With the Boltzmann equation for a metal (r2SCAN, scaled by Ziman's formula, with PBEsol's spin-orbit correction), we obtain for orthorhombic Hf3C2N (space group Immm) (spin-orbit: if heavy) an electrical resistivity due to phonon scattering at 77 K in the Ziman approximation, using r2SCAN with any correction for spin-orbit interaction of 1.08 μΩ-cm.
With DFT (r2SCAN), we obtain for the (100) surface of monoclinic Te2Se (space group C2) a surface energy per unit area of 0.1 J m⁻².
Calculations on HgZn3Se4 (space group I-42m) with DFT (r2SCAN) yield a theoretical density of 6.10 g/cm³, an E_compound − E_competing phases of 10 meV/atom and a cohesive energy of 2.57 eV/atom.
With DFT (r2SCAN), we obtain for the (111) surface of tetragonal KTaN2 (space group I-42d) (remark: may be polar) a surface energy per unit area of 1.6 J m⁻².
Calculations on rhombohedral Ca2HfSnO6 (space group R3) with hybrid DFT (HSE06) yield a calculated band gap of 5.3 eV.
With DFT (r2SCAN), we obtain for the (11-20) surface of rhombohedral Ag3Au3Ge10P12 (space group R3m) a surface energy per unit area of 0.9 J m⁻².
Calculations on monoclinic KLiCrO4 (space group Cc) with hybrid DFT (HSE06) yield a calculated direct band gap of 4.39 eV.
Calculations on the (0001) surface of rhombohedral Ti6Be2BC6 (space group R-3m) with DFT (PBEsol) yield a surface energy per unit area of 2.0 J m⁻².
With DFT (r2SCAN), we obtain for LaMn2NTe2 (space group Imm2) a net magnetization of 0.0 μ_B/atom.
Calculations on hexagonal TiW3N6 (space group P6_3/mcm) with DFT (r2SCAN) (remark: only rough, in a semimetal) yield a median-to-maximum ratio of the plasma frequencies along the three principal axes of 1.
With r2SCAN's bands fitted to HSE06's (with spin-orbit coupling), we obtain for NaCuIn2Te4 (space group I-4) (temperature: 600, bands: hse06, carriers: holes, doping: 19) a SOC-included HSE06 gap of the input bands of 1.04 eV.
With r2SCAN+rVV10, we obtain for the (110) surface of half-Heusler TiNiGe (space group F-43m) (no spin) a surface energy per unit area of 2.6 J m⁻².
Calculations on tetragonal Cu5Be5Zn2 (space group P4mm) with DFT (r2SCAN) yield a volume per atom of 10 Å³/atom.
Calculations on the (01-12) surface of LuScO3 (space group R-3) with DFT (r2SCAN) yield an E_vac − E_VBM of 5.2 eV.
With Ziman's formula (on r2SCAN's electron-phonon coupling, with PBEsol's spin-orbit correction), we obtain for tetragonal Y3Pd7Au2 (space group P4/mmm) (spin-orbit: if heavy) a (1/ρ)(dρ/dT) of the phonon-limited resistivity at 300 K in r2SCAN with any SOC correction of 0.354 % per K.
Calculations on rhombohedral Ge3Si2As (space group R-3m) (temperature: 300) with r2SCAN+D4 yield a r2SCAN-BTE orientationally averaged lattice thermal conductivity at 300 K in the isotopically pure limit of 46.09 W m⁻¹ K⁻¹, a four-phonon contribution to the total scattering rate of heat-carrying phonons at 300 K (BTE, r2SCAN) of 9.5 % and a r2SCAN BTE mean free path Λ_50 at 50% thermal conductivity accumulation at 300 K of 232.2 nm.
Calculations on TiSe5 (space group Fmm2) with r2SCAN+D4 (remark: only rough, in a semimetal) yield a median-to-maximum ratio of the plasma frequencies along the three principal axes of 0.48.
Calculations on the (11-20) surface of hexagonal Hf3Ta2Si3B (space group P6_3/mcm) with DFT (r2SCAN) yield a vacuum work function of 4.3 eV.
With DFT (r2SCAN), we obtain for the (001) surface of orthorhombic Ca5YPbCBiO (space group Pmmm) a surface energy per unit area of 0.9 J m⁻².
With a learned potential, Reuss's bound at 300 K, on a structure that the potential relaxed and DFT didn't, we obtain for cubic LuMnCo2 (space group Fm-3m) a MLFF Reuss bound on the bulk modulus at T = 300 K of 100.7 GPa.
Calculations on orthorhombic CaNb2O4 (space group Pbcm) with DFT (r2SCAN) yield a volume per atom of 13 Å³/atom. In the lab, it shows a volume of 12.55 Å³/atom (diffraction).
Calculations on the (10-11) surface of rhombohedral Cs6MgTl6Sn6 (space group R-3) with DFT (r2SCAN) yield a surface energy per unit area of 0.2 J m⁻².
With r2SCAN, initial state alone, we obtain for tetragonal Na4Fe3Ge3O12(O3) (space group P-4) (element: O) a mean initial-state E_B(O 1s) of 527.65 eV and a site-to-site spread (max − min) of O 1s binding energies in the initial-state approximation of 5.37 eV.
Calculations on LiGeS2 (space group R-3m) with DFT (r2SCAN) yield a formation energy of -0.7 eV/atom.